Simulation summary

Y₂NF₂Br (P6̄m2, #187); DFT (LDA); calculated smallest direct gap: 2.483 eV
HfSSe (P3m1, #156), -0.5% isotropic strain within the (0001) plane; rev-vdW-DF2; calculated smallest direct gap: 1.585 eV
Na₂YAuCl₆ (Fm3̄m, #225), at p = 6 GPa; GW (G0W0@PBEsol); calculated smallest direct gap: 3.810 eV
Bi₂S₃ (R3̄m, #166); r²SCAN+rVV10; calculated smallest direct gap: 0.971 eV; vs observed: Bi2S3 (Pnma): smallest direct gap 1.7 eV (electrodeposited film)
CuInC₂O₆ (R3̄, #148); DFT-HSE06; calculated smallest direct gap: 2.095 eV
La3NbO7 (Cmcm); DFT-r2SCAN; calculated smallest direct gap: 3.475 eV
Ga₂GeSiO₇ (Cm, #8); HSE06@PBE; calculated smallest direct gap: 4.600 eV
Sb₂SeTe₂ (R3m, #160), under uniaxial strain of +1% in the [11̄00] direction; DFT-HSE06; calculated smallest direct gap: 0.284 eV; vs observed: unstrained Sb2SeTe2 (R-3m): band gap 0.34 eV (296 K, optical transmission)
ordered InCl₀.₂₅I₀.₇₅ (P3m1, #156); PBEsol+D3(BJ); calculated smallest direct gap: 1.351 eV
La2Ti2O7 (Cmc21), -3.6% uniaxial strain along [010], other dimensions held; PBE+rVV10L; calculated smallest direct gap: 2.843 eV; vs observed: unstrained La2Ti2O7 (P21): optical gap 4.0 eV
MgO (Fm3̄m, #225); DFT-r2SCAN; calculated smallest direct gap: 5.684 eV; vs observed: band gap 7.6 eV
natrite (Na₂CO₃), +1% isotropic strain within the (010) plane; HSE06@PBE; calculated smallest direct gap: 5.614 eV
8H-ZnS, -3% isotropic strain within the (0001) plane; DFT-PBEsol; calculated smallest direct gap: 2.096 eV; vs observed: unstrained ZnS (8H, P63mc): band gap 3.83 eV
ordered RbCl₀.₇₅Br₀.₂₅ (Pmmm, #47), in the unit cell of Cs₄Cl₃Br; HSE06@PBE; calculated smallest direct gap: 5.452 eV
hexagonal Rb₃Sb, +1.2% isotropic strain within the (0001) plane; PBE0@PBE; calculated smallest direct gap: 1.368 eV; vs observed: unstrained Rb3Sb (β, Fm-3m): band gap 1.0 eV
Y₃BiO₄Se₂ (Amm2, #38), +1% biaxial strain parallel to (010), zero out-of-plane strain; revPBE; calculated smallest direct gap: 2.089 eV
cubic perovskite CsGeI₃; HSE06@PBE; calculated smallest direct gap: 0.918 eV; vs observed: CsGeI3 (R3m): band gap 1.6 eV
SnSiO4 (Cmmm); revPBE; calculated smallest direct gap: 2.160 eV
SnGeSb4Te8 (P2/m); HSE06@PBE (remark: doubtful: the step to a band edge, which was taken from another method's bands, may not hold here); calculated smallest direct gap: 0.420 eV
Hg₃AsSe₄I (P6₃mc, #186), +2.25% [11̄00]/[112̄0] shear strain; PBE+D3(BJ); calculated smallest direct gap: 1.145 eV
ordered CuTa₀.₅Nb₀.₅O₃ (R3, #146); DFT-HSE06; calculated smallest direct gap: 1.748 eV
rocksalt LiI, at p = 2 GPa; DFT-HSE06; calculated smallest direct gap: 5.543 eV; vs observed: LiI (rock salt, Fm-3m) at ambient pressure: band gap 6.1 eV (mostly low-temperature values)
zincblende GaN, uniaxial [111] strain of +3%, laterally clamped; DFT (LDA); calculated smallest direct gap: 1.289 eV; vs observed: unstrained GaN (zincblende, F-43m): band gap 3.3 eV (low temperature)
Cs4As3Cl3 (Cm); HSE06@PBE; calculated smallest direct gap: 1.026 eV
In₂AlP₃ (I4̄m2, #119); PBE0@PBE; calculated smallest direct gap: 2.676 eV
ordered CuAl₀.₅Ga₀.₅O₂ (P3̄m1, #164), -2.4% biaxial strain parallel to (101̄0), zero out-of-plane strain; WC; calculated smallest direct gap: 2.220 eV
β-BiI (C2/m, #12), under uniaxial strain of +3% in the [100] direction; LDA (VWN); calculated smallest direct gap: 0.573 eV; vs observed: BiI (C2/m): band gap 0.14 eV (ARPES on cleaved)
Al₂InGa₃Sb₆ (P31m, #157), +2.4% isotropic strain within the (0001) plane; mBJ; calculated smallest direct gap: 0.305 eV
cubic BaTiO₃ (Pm3̄m, #221); DFT-HSE06; calculated smallest direct gap: 3.302 eV; vs observed: band gap 3.41 eV (thermal gap from high-temperature equilibrium conductivity (above 600 C), conductivity minimum vs PO2)
rocksalt RbI (Fm3̄m, #225); DFT-r2SCAN; calculated smallest direct gap: 4.442 eV; vs observed: band gap 6.1 eV (rocksalt)
cubic double perovskite Ba₂AgO₆I; DFT-HSE06; calculated smallest direct gap: 1.149 eV
cinnabar-phase CdTe, -0.75% isotropic strain within the (0001) plane; r²SCAN0 (remark: doubtful: the step to a band edge, which was taken from another method's bands, may not hold here); calculated smallest direct gap: 1.937 eV; vs observed: unstrained CdTe (sphalerite, F-43m): band gap 1.5 eV (at Γ)